Computed values

rhombohedral GeTe / PBEsol / calculated band-gap energy 0.4 eV; vs measured: band gap 0.6 eV (distorted rock salt)
half-Heusler MgAuSn / PET-OMAD-S (machine-learned potential) (remark: without LO-TO splitting) / highest phonon wavenumber at q = 0 (without LO–TO splitting) 212 1/cm
wurtzite GaN / PBEsol / VRH shear modulus G 106.9 GPa / isotropic Young's modulus in the Voigt–Reuss–Hill (VRH) scheme 270.1 GPa / second-order elastic constant C11 345.2 GPa / second-order elastic constant C12 129.8 GPa / second-order elastic constant C13 94.16 GPa; vs measured: shear modulus 123 GPa (isotropic average of measured elastic constants), Young's modulus 295 GPa (nanoindentation), C11 373 GPa (wurtzite, 300 K), C12 145 GPa (wurtzite), C13 106 GPa (single crystal, 300 K)
alpha-quartz SiO2 [#152] / LDA / calculated lowest direct bandgap 6.125 eV; vs measured: SiO2 (P42/mnm): optical gap 8.75 eV (single crystal, 290 K, optical absorption threshold)